Calculated properties

HSE06+D3 gives HgO in P3221 (+2% uniaxial strain along [11-20]) (remark: doubtful: two programs disagree under rev-vdW-DF2) a computed lowest direct band-gap energy E_dir of 2.840 eV.
DFT-HSE06 gives TaNaF₆ in R-3m a computed lowest direct band-gap energy E_dir of 8.411 eV and a median optical transition energy of 14.10 eV.
DFT-HSE06 gives GaBiCl₆ in R-3 a computed lowest direct band-gap energy E_dir of 3.795 eV, a Voigt–Reuss–Hill shear modulus of 17.32 GPa, an E_Hill of 41.96 GPa, an elastic constant C11 of 42.56 GPa, an elastic constant C12 of 4.85 GPa and an elastic constant C13 of 19.23 GPa.
SOGGA11 predicts that delafossite CuGaO2 in R-3m (+1.12% shear strain between [1-100] and [0001]) has a computed lowest direct band-gap energy E_dir of 1.641 eV. Experimentally, CuGaO2 (Pna21) has an optical gap of 1.47 eV (at an unstated temperature, by diffuse reflectance, on a powder).
HSEsol gives ZnNa₂Br₄ in Cmmm ((001) in-plane biaxial strain of +1%) a computed lowest direct band-gap energy E_dir of 4.365 eV.
DFT (LDA) predicts that cinnabar CdTe in P3₁21 has a computed lowest direct band-gap energy E_dir of 0.368 eV. Measurements on CdTe (zinc blende, F-43m) find a band gap of 1.5 eV.
DFT-HSE06 predicts that NbTaK₂O₆ in Cm (+2% [001] uniaxial strain) has a computed lowest direct band-gap energy E_dir of 4.101 eV.
HLE17 predicts that ZnCdBeSe₃ in Imm2 has a computed lowest direct band-gap energy E_dir of 2.375 eV.
r2SCAN+rVV10 gives SnPbO₂ in Pmmn (lattice parameters set to BaSnO₂ values) a computed lowest direct band-gap energy E_dir of 1.070 eV.
LC-ωPBE gives MoAu₂O₄ in Fd-3m a computed lowest direct band-gap energy E_dir of 7.391 eV.
r2SCAN+D3(BJ) gives W2S3Se in R3m (-1.2% biaxial strain in the (0001) plane) a computed lowest direct band-gap energy E_dir of 1.997 eV.
vdW-DF-cx predicts that ScIn3AlN5 in Imm2 (+3% biaxial strain in the (001) plane, other dimensions held) has a computed lowest direct band-gap energy E_dir of 0.486 eV.